When B₄NiTb [I4/mmm, no. 139] is calculated with r2SCAN, the formation enthalpy is -0.65 eV per atom.
We ran r2SCAN on MgTiZn2 [Fm-3m] and found that its formation enthalpy is -0.12 eV per atom.
When Ac₂NpO₅ [C2/c, no. 15] is calculated with r²SCAN+U, the formation enthalpy is -3.67 eV per atom.
We ran r²SCAN+rVV10 on PdSb₂Sr₂ [C2/m, no. 12] and found that its formation enthalpy is -1.03 eV per atom.
We ran r2SCAN on Ca₃MgSr [Pm-3m, no. 221] and found that its formation enthalpy is 0.04 eV per atom.
When AlHfNi₄ [F-43m, no. 216] is calculated with r2SCAN, the formation enthalpy is -0.48 eV per atom.
We ran r²SCAN+rVV10 on S₂₇Sb₁₇ [P1, no. 1] and found that its formation enthalpy is -0.24 eV per atom.
We ran r2SCAN on Mo₃Nb₂V₂ [C2/m, no. 12] and found that its formation enthalpy is -0.07 eV per atom.
When CH3O3 [P21/c] is calculated with r²SCAN+rVV10, the formation enthalpy is -1.09 eV per atom. When it is measured, the formation enthalpy is -1426 kJ/mol for C2H6O6 (298 K, combustion calorimetry).
When C₃Nb₂P₃V₄ [C2/c, no. 15] is calculated with r2SCAN, the formation enthalpy is -0.78 eV per atom.
We ran r²SCAN+rVV10 on AgK₃Pu₂S₆ [C2/m, no. 12] and found that its formation enthalpy is -1.53 eV per atom.
When Ba₂BiO₁₁V₃ [P2₁/c, no. 14] is calculated with r2SCAN, the formation enthalpy is -2.72 eV per atom.
When triplite-type Cd₂FO₄P is calculated with r2SCAN, the formation enthalpy is -2.16 eV per atom.
When O₆PuSr₃ [R-3, no. 148] is calculated with r²SCAN+U, the formation enthalpy is -3.08 eV per atom. In the lab, O6PuSr3 (phase not stated) shows a formation enthalpy of -3042.1 kJ/mol (single crystal, 298.15 K).
When CaMg4Pd2 [P42/mnm] is calculated with r2SCAN, the formation enthalpy is -0.47 eV per atom.
We ran r²SCAN+rVV10 on AsBa₂GaTe₅ [Cmc2₁, no. 36] and found that its formation enthalpy is -1.05 eV per atom.